Calculated properties

With r2SCAN meta-GGA, we obtain for ZrSn2O6 (P-31m) a modulus of elasticity in shear of 102 GPa and a Young's modulus E of 261 GPa.
With r2SCAN+rVV10, we obtain for CuAu-I In0.5Al0.5As a modulus of elasticity in shear of 35 GPa and a Young's modulus E of 91 GPa.
Calculations on CaCu2In (No. 51) with r2SCAN meta-GGA yield a modulus of elasticity in shear of 33 GPa and a Young's modulus E of 86 GPa.
With r2SCAN meta-GGA, we obtain for Ti3Nb2C4 (No. 12) a modulus of elasticity in shear of 149 GPa and a Young's modulus E of 365 GPa.
With r2SCAN meta-GGA, we obtain for rock-salt lanthanum monoantimonide a modulus of elasticity in shear of 33 GPa and a Young's modulus E of 83 GPa.
Calculations on FeNbTe3 (No. 11) with r2SCAN+rVV10 yield a modulus of elasticity in shear of 21 GPa and a Young's modulus E of 50 GPa.
With r2SCAN meta-GGA, we obtain for T2-molybdenum borosilicide a modulus of elasticity in shear of 156 GPa and a Young's modulus E of 395 GPa. As measured, Mo5SiB2 (I4/mcm) has a shear modulus of 151 GPa (single crystal, isotropic average of single-crystal elastic constants) and a Young's modulus of 383 GPa.
Calculations on Sb2SeBr (R-3m) with r2SCAN+rVV10 yield a modulus of elasticity in shear of 13 GPa and a Young's modulus E of 33 GPa.
Calculations on K4Hf5O12 (No. 164) with r2SCAN meta-GGA yield a modulus of elasticity in shear of 66 GPa and a Young's modulus E of 171 GPa.
Calculations on Ba2LaCu2NbO8 (I4/mcm) with r2SCAN+U yield a modulus of elasticity in shear of 75 GPa and a Young's modulus E of 189 GPa.
Calculations on orthorhombic disilver chromate with r2SCAN meta-GGA yield a modulus of elasticity in shear of 11 GPa and a Young's modulus E of 31 GPa.
Calculations on BaCu8P4 (No. 87) with r2SCAN meta-GGA yield a modulus of elasticity in shear of 41 GPa and a Young's modulus E of 109 GPa.